DFT results

ramsdellite TiO2 (Pnma), +2% biaxial strain in the (100) plane
functional: SevenNet-0 (machine-learned potential)
E(ε) − E(0): 5.522 meV atom⁻¹
mean in-plane stress (negative in compression): 3.646 GPa

gallium mononitride (GaN) (Fmm2, no. 42)
functional: rVV10
average volume per atom: 14.4 A^3/atom
measured: GaN (P63mc): volume 11.52 Å³/atom (diffraction)